Simulation summary

orthorhombic Ca2Ir3NiGe4 [C222], Sn replacing Ge (Sn_{Ge}) (site 1 of 3), substitution level 1/12 by AM05 => electronic density of states near the Fermi level (within about 0.4 eV) 0.556 states/eV per atom
monoclinic Sc2PdPt3Zn3 [Cm] by PET-OMat-S (machine-learned potential) => formation energy from the elements -0.83 eV atom⁻¹
trigonal Mg3RhPt2 [P-3m1], (10-10) surface, thickness t = 7.6 Å by optPBE-vdW => work function Φ 4.16 eV
hexagonal Hf4GeC2Bi [P-6m2], (11-20) surface, thickness t = 8.3 Å by r2SCAN => surface energy per unit area 1.81 J/m²
orthorhombic CuFe2S3 [Pnma], (010) surface, thickness t = 9.6 Å by HSE06 (remark: doubtful: it includes the strain energy of another functional's geometry) => surface energy per unit area 0.07 J/m²
2H-YCuO2 [P63/mmc], Au replacing Y (Au_{Y}), substitution level 1/8 by HSEsol => computed gap between the highest occupied and lowest unoccupied levels 1.850 eV
monoclinic FePdNi4 [C2/m] by MACE-MPA-0 (machine-learned potential) => K0 191 GPa
monoclinic Au2CuSn3 [C2/m], (100) surface, thickness t = 13.0 Å by r2SCAN+SOC => electronic density of states near the Fermi level (within about 0.2 eV) 0.360 states/eV per atom
Cd3S2Te [P3m1], (11-20) surface, 6.4 Å film by r2SCAN => surface energy per unit area 0.35 J/m²
orthorhombic Ge2SSe [Pmc21], sheet, 2 monolayers by rev-vdW-DF2 => orientationally averaged effective hole mass (harmonic average) 0.444 m_0
C15 TiCo2 [Fd-3m], Sn substituting for Co, 1 in 16 by r2SCAN => electronic density of states near the Fermi level (within about 0.4 eV) 1.324 states/eV per atom
trigonal CoRe2O8 [P-3m1], sheet, 2 monolayers by OFR2 => electronic density of states near the Fermi level (within about 0.2 eV) 0.268 states/eV per atom, spin polarisation near the Fermi level -100 %, maximum site-projected spin moment 2.591 μB
orthorhombic PuAl4 [Imma], (100) surface, thickness t = 6.6 Å by PBEsol (remark: not the ground state) => mean nearest-neighbor separation 2.772 Å, distance between the top and bottom atomic planes of the slab 4.575 Å, shortest nearest-neighbor distance 2.650 Å
tetragonal Sr3AlO4H [I4/mcm] by r2SCAN => lattice parameter a 6.735 Å, length of lattice vector c 11.18 Å [expt.: a = 6.756, c = 11.157 Å (powder diffraction)]
Mg6GaSn [P4/mmm], neutral Ga-on-Mg antisite (next to 8 Mg and 4 Sn), 32-atom cell by HISS => electronic density of states near the Fermi level (within about 0.4 eV) 0.312 states/eV per atom
BaAu2AgGa [I-4m2], (100) surface, 6.7 Å film by r2SCAN => electronic density of states near the Fermi level (within about 0.2 eV) 0.371 states/eV per atom
cubic ScCo4Al [F-43m], Ga replacing Co (Ga_{Co}), substitution level 1/16 by r2SCAN (remark: doubtful) => total spin moment ms of the cell 22.57 μB
tetragonal Rb2CrH5 [P4/mmm], Cd replacing Cr (Cd_{Cr}), substitution level 1/4 by r2SCAN (remark: not the ground state; doubtful) => computed largest spacing between adjacent energy levels near the Fermi level 1.221 eV
ScNbO4 [C2/m], (110) surface, 3.7 Å film by PBEsol => ionization potential (IP) 7.11 eV
monoclinic Ag2HgGeTe2S2 [C2] by r2SCAN => excess enthalpy over a mechanical mixture of I-4 Ag2HgGeTe4 and I-4 Ag2HgGeS4 26.64 meV/atom
Sc7Rh2Se2, (010) film, about 14 Å thick (on the ordered crystal's own axes) by r2SCAN => electronic density of states near the Fermi level (within about 0.2 eV) 0.876 states/eV per atom
tetragonal LiTlSe2 [I-42d], (110) surface, thickness t = 10.5 Å by PET-OMAD-S (machine-learned potential) => surface energy per unit area 0.35 J/m²
tetragonal MnNi2 [I41/amd] by LDA (remark: doubtful: it includes the strain energy of another functional's geometry) => formation energy from the elements 0.06 eV atom⁻¹
cubic Co23B6 [Fm-3m], Li replacing Co (Li_{Co}) (next to 3 B), substitution level 1/23 by PET-OMat-S (machine-learned potential) => substitutional energy 0.61 eV